Simulation summary

InGa4AlP6 (indium gallium aluminum phosphide) (P3m1) by SevenNet-l3i5 (machine-learned potential) → bulk elastic modulus 69 GPa
GaAlO3 (Pm-3m) by PBE → D_calc 4.857 g cm⁻³, average nearest-neighbor distance ⟨dNN⟩ 1.988 angstrom, cell parameter a 3.671 angstrom, mean distance d_avg of the 12 nearest atoms from the Ga site 2.596 angstrom
NaScZr2O6 (I-42m) by SevenNet-l3i5 (machine-learned potential) (remark: without LO-TO splitting) → top zone-centre optical mode 804 cm^-1
InAlP2 (Pmc21) by PBEsol → computed minimum vertical band gap 1.583 eV [expt.: In0.5Al0.5P (zincblende random alloy, F-43m): smallest direct gap = 2.6 eV (film, low-temperature optical absorption)]
NiCu (Cmmm), at 12 GPa by WC → atomic volume 10.3 Å³ per atom
NbCrP (niobium chromium phosphide) (Pnma) by LAK (remark: doubtful: it includes the strain energy of another functional's geometry) → formation energy -0.67 eV/atom
Rb2ThF6 (P-62m), on the lattice of K2ThF6 by PBEsol → bulk elastic modulus 71 GPa
Ti3Co20C6 (titanium cobalt carbide) (Fm-3m) by PBE → magnetization M 0.48 Bohr magnetons per atom
GeBiSb3Te7 (P3m1), -3.6% biaxial strain in the (0001) plane by rev-vdW-DF2 → atomic volume 31.0 Å³ per atom
Ba2CaReS6 (barium calcium rhenium sulfide) (I4/m) by rev-vdW-DF2 → density of states within about 0.2 eV of the Fermi energy 0.498 states/eV per atom
Au-Cu compound Au3Cu (Pm-3m), ε_[001] = +1%, uniaxial by PET-OMAD-S (machine-learned potential) → atomic volume 15.7 Å³ per atom [expt.: unstrained Au3Cu (Pm-3m): volume = 15.58 Å³/atom (diffraction)]
CaSrFeBiO6 (F-43m), pressurized to 4 GPa by optB86b-vdW → density of states within about 0.2 eV of the Fermi energy 0.381 states/eV per atom, spin polarization near the Fermi level -81.06 %, largest on-site spin moment 2.342 μB
Na6LiAgS4 (sodium lithium silver sulfide) (C2/m) by PET-OMat-S (machine-learned potential) → formation energy -0.99 eV/atom
C11b Cr2Al (I4/mmm), +2% uniaxial strain along [110], other dimensions held by LDA (VWN) → density of states within about 0.2 eV of the Fermi energy 0.892 states/eV per atom, mean magnitude of the group velocity on the Fermi surface 2.593 10⁵ m/s
cubic antiperovskite MgCNi3 by LAK → density of states within about 0.2 eV of the Fermi energy 0.875 states/eV per atom
beta-Ge3N4 (P63/m) by PBEsol → computed minimum vertical band gap 2.131 eV
K3PtO2 (potassium platinum oxide) (P42/mnm) by PBE → formation energy -0.97 eV/atom
Zr-Ag compound ZrAg2 (I4/mmm) by r2SCAN (remark: doubtful: it includes the strain energy of another functional's geometry) → formation energy -0.05 eV/atom
SnSiO4 (P2), ε_[010] = -1.5%, uniaxial by PBE0@PBE → computed band gap 4.71 eV
Rb2MnSe2 (rubidium manganese selenide) (Ibam), biaxially strained by +2.4% in the (100) plane by PET-OMat-S (machine-learned potential) → atomic volume 35.2 Å³ per atom [expt.: unstrained Rb2MnSe2 (Ibam): volume = 33.13 Å³/atom (diffraction)]
HfZrSi2O8 (Cm) by r2SCAN → static εr 17.6
Cd2SeTe (P-4m2) by PBE (remark: without LO-TO splitting) → top zone-centre optical mode 155 cm^-1
Mg2GeSiO6 (R3) by r2SCAN → formation energy -2.64 eV/atom
ScInC3N6 (R3c) by LDA (remark: doubtful: it includes the strain energy of another functional's geometry) → formation energy -0.57 eV/atom